DFT results

Ru3Rh2Co2 (R-3m) by BEEF-vdW → D(E) averaged from about 0.2 eV below to about 0.2 eV above EF 1.333 states/eV per atom, spin polarization near the Fermi level -9.92 %, maximum site-projected spin moment 1.565 μB
Ni2Co7 (Immm), ε_biax = +1% in the (100) plane by r²SCAN → D(E) averaged from about 0.2 eV below to about 0.2 eV above EF 0.818 states/eV per atom, spin polarization near the Fermi level -67.10 %, maximum site-projected spin moment 1.986 μB, strain energy 2.979 meV/atom, mean in-plane stress σ∥ (positive = tensile) 4.296 GPa
Ta2TiSi2C5 (P3m1), under 15 GPa by GGA-PBEsol → D(E) averaged from about 0.2 eV below to about 0.2 eV above EF 0.388 states/eV per atom
LiPd2 (Fd-3m) by GGA-PBEsol → D(E) averaged from about 0.2 eV below to about 0.2 eV above EF 0.458 states/eV per atom, GH 53.51 GPa, Young's modulus (Voigt–Reuss–Hill average) 137.8 GPa, elastic stiffness coefficient c11 157.0 GPa, elastic stiffness coefficient c12 84.07 GPa, elastic stiffness coefficient c44 69.20 GPa
Ti3W3C4 (P3m1) by optPBE-vdW → D(E) averaged from about 0.2 eV below to about 0.2 eV above EF 0.730 states/eV per atom
NaFe2BiO6 (R3), ISPIN = 1 by LDA → D(E) averaged from about 0.2 eV below to about 0.2 eV above EF 1.282 states/eV per atom
Ti3MoAl2 (P-3m1), uniaxially strained by +1.5% along [0001] by MS-B86bl (remark: doubtful: the average over energy may be far from the value at the Fermi level itself, and can even change the other way) → D(E) averaged from about 0.2 eV below to about 0.2 eV above EF 0.419 states/eV per atom
Ga2AlN2As (Imm2) by LAK → D(E) averaged from about 0.2 eV below to about 0.2 eV above EF 0.050 states/eV per atom
SrPdCu4 (P-6m2), ε_biax = -1.5% in the (0001) plane by AM05 (remark: doubtful: the k-mesh, or the interpolation on it, may be too coarse) → D(E) averaged from about 0.2 eV below to about 0.2 eV above EF 0.285 states/eV per atom
Y5ScAl2O2 (Amm2) by r²SCAN → D(E) averaged from about 0.2 eV below to about 0.2 eV above EF 0.705 states/eV per atom
Zr4BN3 (Pm-3m), under 2 GPa by OFR2 → D(E) averaged from about 0.2 eV below to about 0.2 eV above EF 0.313 states/eV per atom
Zr2Ti2MoC4 (Cm), ε_biax = -3% in the (001) plane by GGA-PBEsol → D(E) averaged from about 0.2 eV below to about 0.2 eV above EF 0.447 states/eV per atom, strain energy 36.01 meV/atom, mean in-plane stress σ∥ (positive = tensile) -16.30 GPa
GaS (gallium monosulfide) (Fm-3m), cell parameters taken from GaSe by r²SCAN+D4 → D(E) averaged from about 0.2 eV below to about 0.2 eV above EF 0.465 states/eV per atom, ⟨vF⟩ 7.830 10⁵ m/s
NaCl-type cerium mononitride, ε_biax = -1% in the (111) plane by GGA-PBEsol → D(E) averaged from about 0.2 eV below to about 0.2 eV above EF 1.176 states/eV per atom, ⟨vF⟩ 2.449 10⁵ m/s, strain energy 2.694 meV/atom, mean in-plane stress σ∥ (positive = tensile) -2.631 GPa
ZrTiV3Ni (R3m), cell parameters taken from ZrTiV3Ir by r²SCAN → D(E) averaged from about 0.2 eV below to about 0.2 eV above EF 1.010 states/eV per atom
Sc4IrCo (P4/mmm) by LDA (remark: doubtful) → D(E) averaged from about 0.2 eV below to about 0.2 eV above EF 0.999 states/eV per atom
HfCoNiSi3 (R3m), ε_biax = +0.5% in the (0001) plane by r²SCAN → D(E) averaged from about 0.2 eV below to about 0.2 eV above EF 0.318 states/eV per atom, strain energy 0.590 meV/atom, mean in-plane stress σ∥ (positive = tensile) 1.412 GPa
FeCl4 (I-42m) by SOGGA11 → D(E) averaged from about 0.2 eV below to about 0.2 eV above EF 1.169 states/eV per atom, spin polarization near the Fermi level 100 %, maximum site-projected spin moment 3.074 μB
Pd3Cu2In2 (R-3m) by HLE17 → D(E) averaged from about 0.2 eV below to about 0.2 eV above EF 0.320 states/eV per atom
Ta9Ir (C2/m), uniaxially strained by +2% along [010] by r²SCAN → D(E) averaged from about 0.2 eV below to about 0.2 eV above EF 0.854 states/eV per atom, strain energy 4.142 meV/atom, uniaxial stress (tension positive) 3.761 GPa
Sc2Pd2Pb (P4/mbm), ε_biax = +3% in the (110) plane by GGA-PBEsol → D(E) averaged from about 0.2 eV below to about 0.2 eV above EF 0.588 states/eV per atom, mean in-plane stress σ∥ (positive = tensile) 3.977 GPa
ZrPd2PtSi4 (Pm), cell parameters taken from ZrPd2NiSi4 by r²SCAN → D(E) averaged from about 0.2 eV below to about 0.2 eV above EF 0.351 states/eV per atom
Hf2TiRu (P4/mmm) by rSCAN → D(E) averaged from about 0.2 eV below to about 0.2 eV above EF 1.185 states/eV per atom, ⟨vF⟩ 3.035 10⁵ m/s
CaZnBiSb (I4/mmm), ε_biax = -0.5% in the (100) plane by HSE06 → D(E) averaged from about 0.2 eV below to about 0.2 eV above EF 0.119 states/eV per atom, strain energy 0.307 meV/atom, mean in-plane stress σ∥ (positive = tensile) -0.346 GPa
Ti2TaAl (P4/mmm) by LDA → D(E) averaged from about 0.2 eV below to about 0.2 eV above EF 1.081 states/eV per atom, ⟨vF⟩ 3.263 10⁵ m/s
cubic niobium mononitride, cell parameters taken from HfN by MS-B86bl (remark: doubtful) → D(E) averaged from about 0.2 eV below to about 0.2 eV above EF 0.479 states/eV per atom
CoAu3Al4 (P-3m1) by HSE06 → D(E) averaged from about 0.2 eV below to about 0.2 eV above EF 0.366 states/eV per atom
TaMo2B2 (P4/mbm), +0.8% biaxial strain in the (001) plane by HISS → D(E) averaged from about 0.2 eV below to about 0.2 eV above EF 0.360 states/eV per atom, strain energy 3.390 meV/atom, mean in-plane stress σ∥ (positive = tensile) 5.593 GPa
MnCo3 (P63/mmc) by GAM → D(E) averaged from about 0.2 eV below to about 0.2 eV above EF 1.284 states/eV per atom, spin polarization near the Fermi level -77.28 %, maximum site-projected spin moment 3.554 μB, relative energy vs. the R-3m polymorph -1.99 meV/atom; vs measured: Co0.75Mn0.25 (alloy, Fm-3m): ordered moment = 0.6 μB (for Co, average moment)
ZrSeTe (P3m1), +2.4% biaxial strain parallel to (0001), zero out-of-plane strain by r²SCAN+rVV10 → D(E) averaged from about 0.2 eV below to about 0.2 eV above EF 0.171 states/eV per atom, strain energy 9.268 meV/atom, mean in-plane stress σ∥ (positive = tensile) 2.301 GPa
LaPdSi2 (Cmcm), ε_biax = +0.75% in the (001) plane by r²SCAN+SOC → D(E) averaged from about 0.2 eV below to about 0.2 eV above EF 0.375 states/eV per atom
RuCo4Ir3 (Pmmm) by LDA → D(E) averaged from about 0.2 eV below to about 0.2 eV above EF 1.331 states/eV per atom, spin polarization near the Fermi level 0.82 %, maximum site-projected spin moment 0.732 μB